Computed values

- FeGeAl (I4mm): r²SCAN lowest zone-center optical phonon frequency (negative if imaginary) 199.6 1/cm
- Co₂InGe (cobalt indium germanide) (Fm3̄m): WC density of states within about 0.2 eV of the Fermi energy 0.438 states/eV per atom, average band velocity magnitude at E_F 4.644 10⁵ m/s, spin polarisation near the Fermi level 21.28 %, maximum spin magnetic moment on a single atom 0.689 μ_B
- intermetallic W₂RuPt₉ (P4/mmm): PET-OMat-S (machine-learned potential) incompressibility 250 GPa
- intermetallic YNi₂Zn (Pmma), +1.2% shear, axes [100] and [001]: OFR2 density of states within about 0.2 eV of the Fermi energy 0.704 states/eV per atom
- intermetallic TaCoPd₆ (P6̄m2): PET-OMat-S (machine-learned potential) lowest zone-center optical phonon frequency (negative if imaginary) 49.43 1/cm
- Fr8Pd4SbP3 (Imm2): PET-MAD-S 1.6 (machine-learned potential) (remark: without LO-TO splitting) highest-frequency Γ mode without LO–TO splitting 351 1/cm
- Cd₅HgS₅Te (P3m1): HSE mean atomic volume 27.1 Å³/atom
- Hg₂Mg₃Se₄Te (Imm2): MACE-MPA-0 (machine-learned potential) incompressibility 40 GPa
- cubic perovskite TlNiF3 (Pm-3m), +2% biaxial strain in the (110) plane: PBEsol+DMFT maximum dynamically screened moment of a d shell in the paramagnetic state 1.939 μ_B, largest instantaneous d-shell magnetic moment 1.955 μ_B
- carbon diselenide (CSe₂) (Pa3̄), at a pressure of 0.5 GPa: evGW0@PBEsol calculated E_g 4.23 eV
- Ca₂Ni₂O₅ (calcium nickel oxide) (P4/mmm), (110) in-plane biaxial strain of +3.6%: SG4 calculated E_g 0.00 eV
- intermetallic Ti₃Ru (Fm3̄m), at a pressure of 7.5 GPa: BEEF-vdW (remark: doubtful) mean atomic volume 15.0 Å³/atom
- intermetallic Ag₄Co (Ibam): optB88-vdW net spin moment 0.31 μB per atom
- UHg2 (P6/mmm): PET-OMat-S (machine-learned potential) mean atomic volume 23.4 Å³/atom [experiment: volume = 23.00 Å³/atom (diffraction)]
- Sr₃MgFe₂O₉ (strontium magnesium iron oxide) (P3̄m1), (0001) in-plane biaxial strain of -4.5%: MACE-MPA-0 (machine-learned potential) ΔE vs. the undeformed cell 39.23 meV atom⁻¹, average in-plane stress (tensile positive) -12.20 GPa
- Pb4SnSe2Te3 (Imm2), +4.5% biaxial strain in the (010) plane: HSE mean atomic volume 34.7 Å³/atom